Simulation summary

Within r2SCAN, tetragonal strontium iron iridium germanide Sr<sub>2</sub>FeIr<sub>4</sub>Ge<sub>3</sub> [P-4m2, tetragonal] is found to have a volume of 18.6 Å³/atom.

tetragonal Mg-Pt-Al compound MgPt<sub>2</sub>Al [P4/mmm, tetragonal] (+0.5% uniaxial deformation along [001]) was studied in LDA, where its volume equals 14.6 Å³/atom.

trigonal gallium aluminum phosphide GaAl<sub>5</sub>P<sub>6</sub> [P31m, trigonal] (+0.5% uniaxial deformation along [11-20]) was studied in GFN1-xTB (tight binding), where its volume equals 21.7 Å³/atom.

Within PET-MAD-S 1.6 (machine-learned potential), Ta2Nb5 [I4/mmm] is found to have a volume of 18.2 Å³/atom.

Within PBEsol, tetragonal Mg-Sc-Rh-Pt compound MgScRhPt [P4<sub>2</sub>/mmc, tetragonal] is found to have a volume of 15.7 Å³/atom.

rhombohedral ordered Mg<sub>0.25</sub>Hg<sub>0.75</sub>S [R3m, rhombohedral] ((11-20) biaxial strain, ε = +3%) was studied in SevenNet-0 (machine-learned potential), where its volume equals 26.8 Å³/atom.

Within OFR2, L10 CoPt ((001) biaxial strain, ε = +3%) is found to have a volume of 13.4 Å³/atom. As measured, unstrained CoPt (P4/mmm) has a volume of 13.34 Å³/atom (diffraction).

monoclinic molybdenum chromium carbide Mo<sub>2</sub>Cr<sub>3</sub>C<sub>2</sub> [C2/m, monoclinic] (+2.4% uniaxial deformation along [100]) was studied in r2SCAN, where its volume equals 10.5 Å³/atom.

Within SevenNet-0 (machine-learned potential), monoclinic cadmium mercury zinc sulfide Cd<sub>2</sub>HgZnS<sub>4</sub> [Pm, monoclinic] (Pm ordering, 46% unlike pairs) is found to have a volume of 24.9 Å³/atom.

zinc-blende mercury oxide was studied in MS-PBEl, where its volume equals 18.4 Å³/atom. In experiments on HgO (Imm2), the volume is 16.13 Å³/atom (diffraction).

rhombohedral indium vanadium oxide In<sub>3</sub>VO<sub>7</sub> [R3m, rhombohedral] ((0001) biaxial strain, ε = -1%) was studied in PBEsol, where its volume equals 14.6 Å³/atom.

Within PBEsol, orthorhombic strontium iron oxide Sr<sub>2</sub>Fe<sub>2</sub>O<sub>5</sub> [Pbcm, orthorhombic] is found to have a volume of 12.8 Å³/atom. In the lab, Sr2Fe2O5 (Ima2) shows a volume of 13.57 Å³/atom (diffraction).

Within PBEsol, tetragonal thallium cadmium lead sulfide Tl<sub>2</sub>CdPbS<sub>4</sub> [I-42m, tetragonal] is found to have a volume of 25.0 Å³/atom.

LaRe2B2 [I4/mmm] was studied in OFR2, where its volume equals 16.9 Å³/atom.

tetragonal copper cadmium germanium selenide was studied in PBEsol, where its volume equals 22.6 Å³/atom.

C5H5BrClN [Pca21] (at 1 GPa) was studied in r2SCAN+D3(BJ), where its volume equals 11.6 Å³/atom. As measured, C5H5BrClN (Pca21) at ambient pressure has a volume of 12.89 Å³/atom (297 K, diffraction).

Within PBEsol, cubic perovskite SnTiO<sub>3</sub> (Pmmm initial structure) is found to have a volume of 11.9 Å³/atom.

Within HISS, tetragonal Mn-Ni-Sn compound Mn<sub>2</sub>NiSn [P4/mmm, tetragonal] (remark: doubtful: it relaxed to a cell whose proportions differ from the given one's by over 8%) is found to have a volume of 17.2 Å³/atom.

Within SevenNet-0 (machine-learned potential), TiNbAlC [P-3m1] (P-3m1 order with 17% unlike pairs) is found to have a volume of 14.4 Å³/atom.

Within vdW-DF2, Sn2C5Si [Pmm2] is found to have a volume of 15.1 Å³/atom.

Within AM05, tetragonal NaCu<sub>2</sub>AsSe<sub>4</sub> [P-42m, tetragonal] is found to have a volume of 23.8 Å³/atom.

Hf4SnS9Se [P3m1] (at 6 GPa) was studied in HSE06+D3, where its volume equals 20.1 Å³/atom.

tetragonal Ba-Sr-Zn compound Ba<sub>2</sub>Sr<sub>2</sub>Zn [I4/mmm, tetragonal] (+0.75% uniaxial deformation along [100]) was studied in PBEsol, where its volume equals 44.9 Å³/atom.

trigonal Pt-Ni-Sn compound Pt<sub>2</sub>Ni<sub>3</sub>Sn<sub>4</sub> [P3m1, trigonal] was studied in AM05, where its volume equals 17.3 Å³/atom.

rock-salt tantalum(IV) carbide ((111) biaxial strain, ε = -1.2%) was studied in MS-B86bl, where its volume equals 10.9 Å³/atom. Experimentally, unstrained TaC (Fm-3m) has a volume of 11.04 Å³/atom (diffraction).

Within GFN1-xTB (tight binding), tetragonal Pb<sub>3</sub>SnSe<sub>2</sub>Te<sub>2</sub> [P4/mmm, tetragonal] (-0.75% uniaxial deformation along [110]) is found to have a volume of 26.9 Å³/atom.

Within PBEsol, A15 V<sub>3</sub>Ir is found to have a volume of 13.3 Å³/atom. Measurements on V3Ir (Pm-3n) find a volume of 13.70 Å³/atom (diffraction).

Within HSE06, A15 Nb<sub>3</sub>Au is found to have a volume of 17.6 Å³/atom. Experiment gives Nb3Au (Pm-3n) a volume of 17.56 Å³/atom (diffraction).

Within MACE-MPA-0 (machine-learned potential), tetragonal Zr-Ti-V-Pd compound ZrTiV<sub>2</sub>Pd<sub>12</sub> [I4/mmm, tetragonal] is found to have a volume of 15.4 Å³/atom.

Within PBEsol, Cs2CdSe2 [Ibam] is found to have a volume of 37.4 Å³/atom.

Within r2SCAN, Al7P2As3N2 [R3m] is found to have a volume of 18.4 Å³/atom.

cubic potassium tantalum oxide [Pm-3m, cubic] ((110) biaxial strain, ε = +2%) was studied in HSE06, where its volume equals 13.0 Å³/atom. As measured, unstrained KTaO3 (Pm-3m) has a volume of 12.69 Å³/atom (298 K, diffraction).